[HSE06] SrCaHgSn (P4/nmm): theoretical minimum direct band gap = 0.50 eV
[r2SCAN] Hg₃V₂O₆ (C2/m): crystallographic density Dx = 6.63 g/cm3, signed distance to the hull of all other phases (positive above) = 43 meV/atom, cohesion energy = 4.19 eV/atom
[r²SCAN+U] Ba₂CuO₃ (C2/m): average volume per atom = 17.2 Å³/atom
[revTPSS] Ta2NbRh (Fm-3m): average volume per atom = 16.4 Å³/atom
[TASK] AgCuIn₂S₄ (Pc): theoretical Eg = 1.20 eV
[HSE06] vanadia (P4/n): theoretical minimum direct band gap = 2.40 eV, crystallographic density Dx = 3.09 g/cm3, signed distance to the hull of all other phases (positive above) = -39 meV/atom [measured: V2O5 (Pmmn): smallest direct gap = 2.3 eV (powder, diffuse reflectance), density = 3.36 g/cm³ (293 K)]
[Boltzmann equation in r²SCAN] Al₆TeO₁₂ (R-3), temperature: 300: directionally averaged lattice thermal conductivity κL at 300 K from the r2SCAN phonon BTE = 21.87 W m-1 K-1, lowest directional κL at 300 K (r2SCAN) = 21.0 W m-1 K-1, lattice thermal conductivity anisotropy ratio κ_max/κ_min at 300 K (BTE, r2SCAN) = 1.12, mean ratio of phonon line width to phonon frequency at 300 K (DFT-BTE, r2SCAN) = 0.68 %, fractional contribution of intermode tunnelling to κph at T = 300 K from the phonon Boltzmann equation in r2SCAN = 2.63 %
[r2SCAN] TiPdPb (100) surface (P-4) (remark: may be polar): surface energy = 1.42 J/m^2
[r2SCAN] TmTa₅B₁₂ (P6/mmm): average volume per atom = 9.4 Å³/atom
[r²SCAN+U] LaNiO2 (P4/mmm): rigidity modulus = 72 GPa, modulus of elasticity = 187 GPa
[r2SCAN] Al2B3 (R-3m): net magnetic moment μ = 0.00 μ_B/atom
[r2SCAN] PdAsP (110) surface (Cc): surface energy = 1.13 J/m^2